MACE-MPA-0 (machine-learned potential) gives Zn2ZrSiO6 (R3) a modulus of rigidity (Hill average) of 88.20 GPa, a VRH-averaged elastic modulus E of 228.6 GPa, a stiffness matrix element C11 of 370.6 GPa, a stiffness matrix element C12 of 162.4 GPa, a stiffness matrix element C13 of 121.0 GPa and a stiffness matrix element C33 of 212.3 GPa. PET-OMat-S (machine-learned potential) predicts that InPb (R-3m) has a modulus of rigidity (Hill average) of 6.55 GPa, a VRH-averaged elastic modulus E of 18.55 GPa, a stiffness matrix element C11 of 47.41 GPa, a stiffness matrix element C12 of 37.11 GPa, a stiffness matrix element C13 of 26.16 GPa and a stiffness matrix element C33 of 57.59 GPa. PET-OMat-S (machine-learned potential) gives Mg5SSe4 (R3m) a modulus of rigidity (Hill average) of 15.66 GPa, a VRH-averaged elastic modulus E of 42.20 GPa, a stiffness matrix element C11 of 71.24 GPa, a stiffness matrix element C12 of 35.38 GPa, a stiffness matrix element C13 of 31.01 GPa and a stiffness matrix element C33 of 77.79 GPa. PET-OMAD-S (machine-learned potential) gives Ga8P5N2Sb (R3m) a modulus of rigidity (Hill average) of 36.95 GPa, a VRH-averaged elastic modulus E of 96.74 GPa, a stiffness matrix element C11 of 131.1 GPa, a stiffness matrix element C12 of 64.01 GPa, a stiffness matrix element C13 of 49.51 GPa and a stiffness matrix element C33 of 174.4 GPa. PET-MAD-S 1.6 (machine-learned potential) gives ScGa2AlS6 (R3) a modulus of rigidity (Hill average) of 35.28 GPa, a VRH-averaged elastic modulus E of 93.91 GPa, a stiffness matrix element C11 of 149.4 GPa, a stiffness matrix element C12 of 74.28 GPa, a stiffness matrix element C13 of 59.22 GPa and a stiffness matrix element C33 of 149.4 GPa. PBE gives rutile GeO2 (P42/mnm) (at 5 GPa) a modulus of rigidity (Hill average) of 128.2 GPa, a VRH-averaged elastic modulus E of 324.7 GPa, a stiffness matrix element C11 of 289.2 GPa, a stiffness matrix element C12 of 180.8 GPa and a stiffness matrix element C13 of 169.6 GPa. Experimentally, GeO2 (P42/mnm) at ambient pressure has a C12 of 188.2 GPa (single crystal, ultrasonics) and a C13 of 187.4 GPa (single crystal, ultrasonics). Experimentally, GeO2 (rutile structure, P42/mnm) at ambient pressure has a C11 of 337.2 GPa (298 K). Experimentally, GeO2 (tetragonal, P42/mnm) at ambient pressure has a shear modulus of 150 GPa and a Young's modulus of 378 GPa. PET-MAD-S 1.6 (machine-learned potential) gives gray tin (Sn) a modulus of rigidity (Hill average) of 19.09 GPa, a VRH-averaged elastic modulus E of 49.07 GPa, a stiffness matrix element C11 of 54.60 GPa, a stiffness matrix element C12 of 29.80 GPa, a stiffness matrix element C44 of 25.50 GPa and a νH of 0.285. In experiments on it, the C11 is 69 GPa (inelastic neutron scattering), the C12 is 29 GPa (diamond) and the C44 is 36.2 GPa (inelastic neutron scattering). In experiments on Sn (I41/amd), the Young's modulus is 44.3 GPa (298 K, commercially pure) and the Poisson's ratio is 0.34 (298 K). In experiments on Sn (tetragonal, I41/amd), the shear modulus is 20.4 GPa (polycrystal). PET-OMat-S (machine-learned potential) gives Ge3SiC (R3m) a modulus of rigidity (Hill average) of 52.41 GPa, a VRH-averaged elastic modulus E of 129.4 GPa, a stiffness matrix element C11 of 143.4 GPa, a stiffness matrix element C12 of 43.63 GPa, a stiffness matrix element C13 of 41.66 GPa and a stiffness matrix element C33 of 197.8 GPa. AM05 gives cubic ZrO2 (Fm-3m) a modulus of rigidity (Hill average) of 111.1 GPa, a VRH-averaged elastic modulus E of 290.3 GPa, a stiffness matrix element C11 of 546.5 GPa, a stiffness matrix element C12 of 102.5 GPa and a stiffness matrix element C44 of 67.11 GPa. Experimentally, it has a Young's modulus of 200 GPa (cubic, ceramic, 293 K), a C11 of 410 GPa (cubic, single crystal, Y2O3-stabilised, 4-20 wt% Y2O3), a C12 of 110 GPa (cubic, single crystal, Y2O3-stabilised, 4-20 wt% Y2O3) and a C44 of 60 GPa (cubic, single crystal). Experimentally, ZrO2 (monoclinic, P21/c) has a shear modulus of 97 GPa (polycrystal, extrapolated to zero porosity). SevenNet-0 (machine-learned potential) predicts that quartz (SiO2) (P3121) has a modulus of rigidity (Hill average) of 43.34 GPa, a VRH-averaged elastic modulus E of 91.70 GPa, a relative energy E_rel (reference: P3221 structure) of 0.00 meV/atom, a νH of 0.058, a polycrystalline longitudinal elastic wave velocity vl of 6.094 km s⁻¹ and an aggregate shear-wave velocity VS of 4.175 km s⁻¹. When it is measured, the shear modulus is 45 GPa (quartz), the Young's modulus is 76 GPa (quartz, single crystal, whisker, tensile along whisker axis), the Poisson's ratio is 0.08 (quartz), the longitudinal speed of sound is 6.05 km/s (quartz) and the transverse speed of sound is 4.09 km/s (295 K, Voigt-Reuss-Hill average of measured elastic constants). MACE-MPA-0 (machine-learned potential) gives tetragonal perovskite LaLiTi2O6 a modulus of rigidity (Hill average) of 87.00 GPa, a VRH-averaged elastic modulus E of 226.5 GPa, a stiffness matrix element C11 of 331.4 GPa, a stiffness matrix element C12 of 101.3 GPa, a stiffness matrix element C13 of 133.2 GPa and a stiffness matrix element C33 of 314.5 GPa. PBE predicts that Sc2InN3 (P-3m1) has a modulus of rigidity (Hill average) of 114.6 GPa, a VRH-averaged elastic modulus E of 285.2 GPa, a stiffness matrix element C11 of 372.8 GPa, a stiffness matrix element C12 of 103.3 GPa and a stiffness matrix element C13 of 89.51 GPa. MACE-MPA-0+D3(BJ) (machine-learned potential) predicts that Hf2Se3Te (P21/m) has a modulus of rigidity (Hill average) of 24.42 GPa, a VRH-averaged elastic modulus E of 56.52 GPa and a νH of 0.157. PET-OMat-S (machine-learned potential) gives GaAl2N2P (P21) a modulus of rigidity (Hill average) of 84.10 GPa and a VRH-averaged elastic modulus E of 209.0 GPa. PET-OMat-S (machine-learned potential) gives calcite-type GaBO3 a modulus of rigidity (Hill average) of 96.32 GPa, a VRH-averaged elastic modulus E of 244.6 GPa, a stiffness matrix element C11 of 400.1 GPa, a stiffness matrix element C12 of 141.4 GPa, a stiffness matrix element C13 of 81.60 GPa and a stiffness matrix element C33 of 248.7 GPa. PET-OMat-S (machine-learned potential) gives Hg2Re2O7 (Fd-3m) a modulus of rigidity (Hill average) of 83.55 GPa, a VRH-averaged elastic modulus E of 215.9 GPa, a stiffness matrix element C11 of 261.9 GPa, a stiffness matrix element C12 of 128.4 GPa, a stiffness matrix element C44 of 97.08 GPa and a νH of 0.292. PET-OMat-S (machine-learned potential) predicts that C15 ScAl2 (Fd-3m) has a modulus of rigidity (Hill average) of 71.90 GPa, a VRH-averaged elastic modulus E of 169.4 GPa, a stiffness matrix element C11 of 186.9 GPa, a stiffness matrix element C12 of 37.97 GPa, a stiffness matrix element C44 of 70.22 GPa and a νH of 0.178. MACE-MPA-0 (machine-learned potential) predicts that Hf2V3N5 (R-3m) has a modulus of rigidity (Hill average) of 119.3 GPa, a VRH-averaged elastic modulus E of 309.1 GPa, a stiffness matrix element C11 of 387.5 GPa, a stiffness matrix element C12 of 167.8 GPa, a stiffness matrix element C13 of 185.9 GPa and a stiffness matrix element C33 of 424.6 GPa. PET-MAD-S 1.6 (machine-learned potential) gives 2H-InAs a modulus of rigidity (Hill average) of 26.84 GPa, a VRH-averaged elastic modulus E of 69.48 GPa, a stiffness matrix element C11 of 94.24 GPa, a stiffness matrix element C12 of 41.72 GPa, a stiffness matrix element C13 of 30.85 GPa and a stiffness matrix element C33 of 111.7 GPa. Measurements on InAs (F-43m) find a shear modulus of 28 GPa and a Young's modulus of 76 GPa (polycrystal). PET-OMat-S (machine-learned potential) predicts that MnFe2Pd4Ni5 (Pmm2) has a modulus of rigidity (Hill average) of 74.77 GPa, a VRH-averaged elastic modulus E of 189.8 GPa, a νH of 0.269, a polycrystalline longitudinal elastic wave velocity vl of 4.971 km s⁻¹, an aggregate shear-wave velocity VS of 2.793 km s⁻¹ and a Debye temperature (elastic) of 395.7 K. PET-OMat-S+D3(BJ) (machine-learned potential) predicts that LiSrTiH6 (F-43m) has a modulus of rigidity (Hill average) of 22.49 GPa, a VRH-averaged elastic modulus E of 56.17 GPa, a stiffness matrix element C11 of 69.02 GPa, a stiffness matrix element C12 of 21.39 GPa and a stiffness matrix element C44 of 21.65 GPa. PET-OMat-S (machine-learned potential) predicts that Ti2Mo2CN3 (P3m1) has a modulus of rigidity (Hill average) of 170.7 GPa, a VRH-averaged elastic modulus E of 426.7 GPa, a stiffness matrix element C11 of 473.7 GPa, a stiffness matrix element C12 of 144.4 GPa, a stiffness matrix element C13 of 176.7 GPa and a stiffness matrix element C33 of 658.3 GPa. MACE-MPA-0 (machine-learned potential) predicts that HfTa3Si3Ge (Pm) has a modulus of rigidity (Hill average) of 87.21 GPa, a VRH-averaged elastic modulus E of 224.9 GPa, a νH of 0.289, a polycrystalline longitudinal elastic wave velocity vl of 5.068 km s⁻¹, an aggregate shear-wave velocity VS of 2.759 km s⁻¹ and a Debye temperature (elastic) of 364.3 K. SevenNet-0 (machine-learned potential) predicts that Fe6Cd2CN (P4/mmm) has a modulus of rigidity (Hill average) of 61.82 GPa, a VRH-averaged elastic modulus E of 166.8 GPa, a stiffness matrix element C11 of 314.5 GPa, a stiffness matrix element C12 of 121.9 GPa, a stiffness matrix element C13 of 122.4 GPa and a stiffness matrix element C33 of 300.1 GPa. SevenNet-0 (machine-learned potential) gives Ru3Ni2 (P4/mmm) a modulus of rigidity (Hill average) of 41.69 GPa, a VRH-averaged elastic modulus E of 118.5 GPa, a stiffness matrix element C11 of 332.1 GPa, a stiffness matrix element C12 of 219.0 GPa, a stiffness matrix element C13 of 215.8 GPa and a stiffness matrix element C33 of 297.9 GPa. SevenNet-l3i5 (machine-learned potential) gives NiCoB2 (P21/m) a modulus of rigidity (Hill average) of 87.36 GPa, a VRH-averaged elastic modulus E of 238.6 GPa, a νH of 0.366, a polycrystalline longitudinal elastic wave velocity vl of 7.533 km s⁻¹, an aggregate shear-wave velocity VS of 3.466 km s⁻¹ and a Debye temperature (elastic) of 582.5 K. SevenNet-0 (machine-learned potential) gives γ-CuBr (F-43m) a modulus of rigidity (Hill average) of 8.13 GPa, a VRH-averaged elastic modulus E of 23.22 GPa, a stiffness matrix element C11 of 57.08 GPa, a stiffness matrix element C12 of 50.98 GPa, a stiffness matrix element C44 of 15.30 GPa and a νH of 0.427. In experiments on CuBr (F-43m), the C11 is 43.5 GPa, the C12 is 34.9 GPa and the C44 is 14.7 GPa. PET-OMat-S (machine-learned potential) predicts that RuNi3Si8 (Cmmm) has a modulus of rigidity (Hill average) of 38.83 GPa and a VRH-averaged elastic modulus E of 107.7 GPa. PET-MAD-S 1.6 (machine-learned potential) gives CsLaMoO5 (P4/nmm) a modulus of rigidity (Hill average) of 11.24 GPa, a VRH-averaged elastic modulus E of 30.60 GPa, a stiffness matrix element C11 of 103.7 GPa, a stiffness matrix element C12 of 31.52 GPa, a stiffness matrix element C13 of 17.02 GPa and a stiffness matrix element C33 of 37.31 GPa. SevenNet-0 (machine-learned potential) predicts that Sr2TiPbO6 (P4/mmm) has a modulus of rigidity (Hill average) of 74.96 GPa, a VRH-averaged elastic modulus E of 188.7 GPa, a stiffness matrix element C11 of 249.0 GPa, a stiffness matrix element C12 of 67.99 GPa, a stiffness matrix element C13 of 70.30 GPa and a stiffness matrix element C33 of 257.1 GPa. MACE-MPA-0 (machine-learned potential) predicts that SmZnSi (P4/nmm) has a modulus of rigidity (Hill average) of 45.11 GPa, a VRH-averaged elastic modulus E of 112.8 GPa, a stiffness matrix element C11 of 127.1 GPa, a stiffness matrix element C12 of 45.85 GPa, a stiffness matrix element C13 of 48.60 GPa and a stiffness matrix element C33 of 139.7 GPa. LDA predicts that Si (Ia-3) has a modulus of rigidity (Hill average) of 63.69 GPa, a VRH-averaged elastic modulus E of 155.3 GPa, a relative energy E_rel (reference: Cmcm structure) of 24.45 meV/atom, a νH of 0.220, an empirical-model Hv of 9.618 GPa and a polycrystalline longitudinal elastic wave velocity vl of 8.212 km s⁻¹. Experimentally, Si (Fd-3m) has a shear modulus of 64.1 GPa, a Young's modulus of 165 GPa and a longitudinal speed of sound of 9.04 km/s. Experimentally, Si (diamond cubic, Fd-3m) has a Poisson's ratio of 0.28 (300 K, (100) orientation). Experimentally, Si (diamond, Fd-3m) has a Knoop hardness of 1150 kgf/mm² (300 K).